DFT results

## monoclinic ordered Ti0.75Zr0.25N in C2/m
DFT-r2SCAN results
near-Fermi-level density of states (DOS, window half-width ≈ 0.2 eV): 0.409 states/eV per atom

## orthorhombic Y2O3 (yttria) in Pbcn
DFT-r2SCAN results
volume: 14.1 Å³ per atom
experiment: Y2O3 (Ia-3): volume 14.87 Å³/atom (diffraction)

## LiAlS2 in R3m, on the lattice of LiAlSe2
DFT-PBEsol results
calculated energy band gap: 1.18 eV

## trigonal Co3MgO4 in P3m1
rigid-ion Morse (force field) results
K_0: 118 GPa

## orthorhombic ordered Sn0.5625Si0.4375 in Cmm2, biaxially strained by -0.8% in the (001) plane
MACE-MPA-0 (machine-learned potential) results
volume: 28.0 Å³ per atom

## TiWZn6 in P4/mmm, +1% biaxial strain in the (001) plane
vdW-DF2 results
volume: 15.5 Å³ per atom

## orthorhombic ordered Sn0.5Ge0.5Se in Pmn2_1
rVV10 results
formation energy per atom: -0.36 eV/atom

## rhombohedral ordered Ga0.6Al0.4P0.2As0.8 in R3m, uniaxial [0001] strain of +2%
DFT-PBE results
strain energy per atom: 3.489 meV atom⁻¹
tension-positive uniaxial stress: 2.479 GPa

## LaScO3 in P3m1
DFT-PBEsol results
calculated minimum direct band gap: 3.612 eV
experiment: LaScO3 (Pnma): band gap 6.0 eV (onset of optical conductivity)

## monoclinic ordered In0.6Ga0.2Al0.2N in Cm
DFT-PBEsol results
calculated minimum direct band gap: 0.745 eV

## orthorhombic SrH4O3 in Pmc2_1, biaxially strained by +0.8% in the (100) plane
PBE+D3(BJ) results
strain energy per atom: 0.100 meV atom⁻¹
average in-plane stress (σ_xx + σ_yy)/2 (tensile > 0): 0.629 GPa

## orthorhombic ordered Sn0.125Si0.875 in Amm2, at the lattice parameters of GeSi7
DFT-PBE results
remark: doubtful: the gap is so narrow that the bands may be crossed or inverted
calculated minimum direct band gap: 0.253 eV